DFT results

As measured, SnSe (orthorhombic (GeS-type, Pnma)) has an ionisation energy of 4.92 eV ((100) face, XPS secondary cut-off). An atomically thin sheet of orthorhombic stannous selenide (Pnma, No. 62) (4 layers) was studied in HSE06@PBE, where its valence band maximum below the vacuum level equals 4.6 eV. The (11-20) surface of wurtzite GaAs (P63mc) (8.0 Å film) was studied in PBEsol, where its nearest-neighbor distance averaged over all atoms equals 2.437 angstrom, its height difference between the highest and lowest nuclei in the film equals 6.467 angstrom and its minimum atomic pair distance r_min equals 2.419 angstrom. Na3InO2 (Pmmm, No. 47) was studied in r²SCAN, where its a equals 3.355 angstrom, its cell parameter along the b axis equals 4.411 angstrom and its unit cell dimension c equals 6.867 angstrom. A neutral N vacancy (site 4 of 8) in Ge3Si3N8 (Pm) (28-atom cell, from the pure elements) was studied in MACE-MPA-0 (machine-learned potential), where its ΔEf equals 4.7 eV. Within LDA (VWN), CdMgO2 (P4/mmm, No. 123) is found to have a calculated energy band gap of 0.3 eV. A neutral aluminum vacancy (site 3 of 4) in Al4GaInN6 (Cm, No. 8) (24-atom cell) was studied in r²SCAN, where its average outward relaxation of the first-neighbor shell around the defect equals 0.199 angstrom and its maximum host-atom displacement Δr_max equals 0.228 angstrom. An atomically thin sheet of TiHf2S6 (C2/m, No. 12) (1 layer) was studied in r²SCAN, where its calculated direct band gap equals 0.838 eV. Na4SeSO8 (F222, No. 22) was studied in PBE, where its volume equals 14 A^3/atom. Within PBE, a nickel-on-iron substitution in FeLaSi (P4/nmm, No. 129) (1 in 8) is found to have a density of states N(E) averaged over approximately EF ± 0.4 eV of 0.793 states/eV per atom. Within PBEsol, a neutral copper vacancy (4-fold site) in Cu2SrSb2 (P4/nmm, No. 129) (30-atom cell, from the pure elements) is found to have a ΔEf of 0.3 eV. Within PET-OMAD-S (machine-learned potential), Na substituting for Li (3-fold site) in Li2CdZnF6 (R3) (1 in 8) is found to have a substitution energy of 0.7 eV. The (110) surface of K2MgMnF6 (C2/m) (6.2 Å film) was studied in PET-OMat-S (machine-learned potential) (remark: doubtful: the cells may differ in a second way, such as a distortion that only some of them made, so their differences needn't come from the stated change), where its surface energy γ equals 0.4 J m-2. Within r2SCAN+SOC, Zn3CdPt3Li (P-4m2, No. 115) is found to have a density of states N(E) averaged over approximately EF ± 0.4 eV of 0.317 states/eV per atom. Measurements on TaScBa2O6 (Fm-3m) find a band gap of 4.66 eV (powder, diffuse reflectance). Within PBE, TaScBa2O6 (P4/mmm, No. 123) is found to have a calculated largest energy gap near the Fermi level of 1.119 eV and a calculated energy of the lowest unoccupied state relative to the highest occupied state of 1.119 eV. Experiment gives NbGe2 (P6222) a formation enthalpy of -20.8 kcal/mol (298 K). NbGe2 (P6222) was studied in LDA (remark: doubtful: it includes the strain energy of another functional's geometry), where its formation energy per atom equals -0.4 eV per atom. Within PBEsol, a neutral tantalum vacancy in TaZnNa2O4 (P-6m2, No. 187) (32-atom cell, from the pure elements) (remark: doubtful: it includes the strain energy of another functional's geometry) is found to have a ΔEf of 3.7 eV.